C5HF4N (Pnma): calculated and measured properties

Volume: calculated: r2SCAN+rVV10 11.07 Å³/atom | measured: 11.86 Å³/atom (100 K, diffraction)